First-principles data

Q: What does HSE give for chalcopyrite magnesium silicon arsenide?
A: The computed minimum direct energy gap is 1.78 eV.
Measurements on it find a band gap of 1.83 eV.

Task: estimate the r²SCAN+rVV10 result for orthorhombic zirconium sesquioxide (Pnma).
Answer: net spin moment 0.00 μ_B/atom

Task: estimate the r²SCAN result for the (10-10) surface of InN (P63mc).
Answer: work function Φ 4.39 eV

Task: estimate the r²SCAN result for a (111) slab of cubic Tl8Al6Si6O24ClF (P23).
Answer: specific surface energy 0.99 J m-2

Q: What does HSE06+D3 give for orthorhombic Li3AgH4 (Pmn21)?
A: The E_form is -0.33 eV per atom.

Task: estimate the r²SCAN result for ScO (Pmmn).
Answer: r2SCAN resistivity of a square wire of width 8 nm at 300 K, including any spin-orbit correction 48.7 μΩ-cm, electron Drude lifetime τ_D at T = 300 K from r2SCAN, with spin–orbit correction if any 22.5 fs, ρ_ph(77 K) from Ziman's formula (r2SCAN, with any SOC correction) 2.90 μΩ-cm, Drude plasma energy at the r2SCAN level, with any correction for the spin-orbit interaction 2.30 eV, temperature coefficient of the phonon-limited resistivity at 300 K (r2SCAN, with any spin-orbit correction) 0.442 % per K and ρ_max/ρ_min over directions (r2SCAN, SOC-corrected where applicable) 3.83

Task: estimate the r²SCANh result for cubic scandium phosphide (F-43m).
Answer: cell volume per atom 26.0 Å³ per atom
Measurements on ScP (Fm-3m) find a volume of 18.74 Å³/atom (diffraction).

Q: What does r²SCAN give for trigonal Na7LuSeS (P3m1)?
A: The cell volume per atom is 33.3 Å³ per atom.

Q: What does r²SCAN+rVV10 give for monoclinic Se2S (C2) (temperature: 300)?
A: The r2SCAN-BTE phonon thermal conductivity at 300 K, maximised over all directions is 3.81 W/m·K, the κ_L (avg., isotopically pure, 300 K, r2SCAN-BTE) is 1.79 W/m·K, the four-phonon contribution to the total scattering rate of heat-carrying phonons at 300 K (BTE, r2SCAN) is 13.0 %, the phonon mean free path at 50% cumulative lattice thermal conductivity at 300 K (BTE, r2SCAN) is 10.6 nm, the lattice contribution to the thermal conductivity along a at 300 K (Boltzmann transport, r2SCAN functional) is 0.88 W/m·K and the κ_L along b at 300 K (r2SCAN, phonon BTE) is 0.63 W/m·K.

Task: estimate the r²SCAN+rVV10 result for the (100) surface of BiIn3Te4 (I4/mmm).
Answer: work function Φ 4.44 eV

Task: estimate the r²SCAN with independent particles and HSE06's gap, where absorption reaches 1 per μm result for monoclinic Y2Zr3N6 (C2/m) (remark: by direct transitions alone, 0.62 eV above the indirect gap).
Answer: E(α = 1 μm⁻¹) 2.12 eV

Q: What does r²SCAN give for orthorhombic mercury (Immm)?
A: The cell volume per atom is 26.6 Å³ per atom.
Experiment gives Hg (P21/c) a volume of 45.13 Å³/atom (diffraction).

Q: What does r²SCAN+rVV10 give for Cs3In6Sb2As4 (Immm)?
A: The net spin moment is 0.00 μ_B/atom.

Task: estimate the r²SCAN result for orthorhombic Mn3GeO8 (Cmmm) (temperature: 300).
Answer: four-phonon contribution to the total scattering rate of heat-carrying phonons at 300 K (BTE, r2SCAN) 3.0 % and phonon mean free path at 50% cumulative lattice thermal conductivity at 300 K (BTE, r2SCAN) 86.7 nm

Q: What does HSE06+D3 give for PbSb3OSe4F (C2/m)?
A: The E_form is -0.77 eV per atom.

Q: What does HSE give for Er3Ru4Al12 (P63/mmc) (remark: 4f levels left out)?
A: The computed band gap is 0.00 eV.